DFT results

[r2SCAN, for one domain at 0 K] Rb3KBa4Ti4Nb4O24 (Cm): size of the longitudinal piezoelectric coefficient d along c = 0.4 pC/N
[Boltzmann equation in r2SCAN+rVV10, with Sn's mass set to 178.5] SnPt₂S₆ (No. 162), temperature: 300, mass of: Sn, mass: 178.5: mean lattice thermal conductivity at 300 K by the Boltzmann equation in r2SCAN, with one element's mass changed = 29.45 W/(m K), lattice thermal conductivity in its best direction at 300 K by the Boltzmann equation in r2SCAN, with one element's mass changed = 43.30 W/(m K), lattice thermal conductivity in its worst direction at 300 K by the Boltzmann equation in r2SCAN, with one element's mass changed = 1.76 W/(m K), ratio of the best direction's lattice thermal conductivity to the worst's at 300 K by the Boltzmann equation in r2SCAN, with one element's mass changed = 24.63, mean lattice thermal conductivity with one isotope of each element at 300 K by the Boltzmann equation in r2SCAN, with one element's mass changed = 31.12 W/(m K), mean width of the phonons, as a share of their frequency, at 300 K by the Boltzmann equation in r2SCAN, with one element's mass changed = 0.48 %
[HSE06] Be₂BAsSe₂ (No. 36): theoretical least direct gap = 3.13 eV, theoretical band gap with spin-orbit coupling = 2.49 eV, density = 4.56 g/cm³, energy above competing phases = 168 meV/atom
[HSE06+D3] InTe (No. 194): energy of formation = -0.37 eV/atom; vs measured: InTe (I4/mcm): formation enthalpy = -71.2 kJ/mol (298.15 K, direct synthesis in a calorimetric bomb)
[r2SCAN+U] MoF3 (R32): theoretical least direct gap = 4.66 eV
[r2SCAN] Zn₃TlNaO₄ (No. 14): density = 6.14 g/cm³, energy above competing phases = 80 meV/atom
[HSE06] AlBe₃RuB (No. 160): theoretical least direct gap = 1.58 eV, theoretical band gap with spin-orbit coupling = 1.00 eV
[r2SCAN] Ti₃ZrB₈ (No. 191): energy of formation = -1.09 eV/atom
[HSE06] Mg₆Ge₂C₃ (No. 71): volume = 18.3 Å³/atom
[r2SCAN] Zn₂CdAg (No. 63): volume = 16.6 Å³/atom
[r2SCAN] VO₂F (No. 9): largest coupling of a longitudinal thickness vibration = 46.3 %, largest longitudinal piezoelectric strain coefficient = 43.3 pC/N, largest longitudinal piezoelectric stress coefficient = 4.18 C/m², largest transverse coefficient e31,f of a clamped film = 2.40 C/m², largest longitudinal piezoelectric voltage coefficient = 288.3 mV m/N, largest harvesting figure e31,f²/ε = 22.9 GPa
[Boltzmann equation in r2SCAN+U] CoMg₁₅O₁₆ (No. 123) (remark: without scattering by spins): ratio of the best direction's lattice thermal conductivity to the worst's at 300 K by the Boltzmann equation in r2SCAN+U = 1.09, lattice thermal conductivity in its worst direction at 300 K by the Boltzmann equation in r2SCAN+U = 34.64 W/(m K), mean lattice thermal conductivity in r2SCAN+U at 300 K = 35.7 W/(m K)
[PBEsol] AlYSi (No. 63): resistivity at 300 K of a square wire 8 nm wide = 26.4 μΩ cm
[PBEsol, with HSE06's band energies] TiO₂-II, carriers: both: electron mobility from full matrix elements, along the best axis = 10 cm²/(V s), weighted electron mobility, the mobility times the density-of-states mass to the power 3/2 = 100 cm²/(V s), momentum relaxation time of electrons = 12 fs, size of the Seebeck coefficient with 10¹⁸ electrons per cm³, by that model = 690 μV/K, electrons' density-of-states mass on HSE06's bands = 5.51 mₑ, holes' density-of-states mass on HSE06's bands = 2.13 mₑ
[r2SCAN+rVV10] Cs₃KNa₂Y₂O₂F₁₀ (11-1) (No. 15): surface energy = 0.55 J/m2
[r2SCAN] Bi₂TeSe₂ (No. 160): net moment = 0.00 μB/atom
[r2SCAN] Mo₃Mg₂SrO₁₂ (No. 167): shear modulus = 29 GPa, Young's modulus = 76 GPa
[r2SCAN+U] Na₃SrFe₂P₃O₁₂ (No. 15) (remark: without LO-TO splitting): top optical phonon = 1141 cm-1
[r2SCANh] Li₂Ge₂Te₃ (No. 166): energy of formation = -0.45 eV/atom
[r2SCAN+rVV10] GaAl3As4 (Pmn21): bulk modulus = 77 GPa
[r2SCAN+U] Zn4MnO5 (I-4m2): volume = 12.1 Å³/atom
[r2SCAN] Tc₃W (No. 131): volume = 14.9 Å³/atom
[Boltzmann equation in r2SCAN+U] Cu₂Ac₂O₅ (No. 46) (remark: without scattering by spins): ratio of the best direction's lattice thermal conductivity to the worst's at 300 K by the Boltzmann equation in r2SCAN+U = 1.22, lattice thermal conductivity in its worst direction at 300 K by the Boltzmann equation in r2SCAN+U = 2.11 W/(m K), mean lattice thermal conductivity in r2SCAN+U at 300 K = 2.37 W/(m K)
[r2SCAN+U] Dy2AlVO6 (P21/c): volume = 10.7 Å³/atom
[r2SCAN] SnAlSr (No. 186): logarithmic mean energy of the phonons that couple in r2SCAN = 10.1 meV, London penetration depth without defects in r2SCAN = 71 nm, coherence length without defects in r2SCAN = 209 nm, spread of the superconducting gap over the Fermi surface in r2SCAN = 67 %, product of λ and the phonons' mean square energy in r2SCAN = 126 meV²
[r2SCAN+rVV10] Li2Mg12ScAlO16 (P4/mmm): density = 3.58 g/cm³, energy above competing phases = 15 meV/atom, cohesive energy = 5.50 eV/atom
[rev-vdW-DF2] SnICl (No. 62): net moment = 0.00 μB/atom
[r2SCAN] MgAs₄ (No. 92): energy of formation = -0.30 eV/atom; vs measured: formation enthalpy = -126 kJ/mol (298 K)
[r2SCAN+rVV10] BaSbAs (No. 6): density = 5.75 g/cm³, energy above competing phases = 47 meV/atom, cohesive energy = 3.59 eV/atom, states at Fermi level = 0.11 per eV per atom
[r2SCAN+rVV10] ThSrP₂ (No. 141): volume = 27.1 Å³/atom
[HSE06] SrCdC₂N₄ (No. 166): energy of formation = -0.35 eV/atom
[r2SCAN] Sr3La2O6 (C2/m): energy of formation = -3.19 eV/atom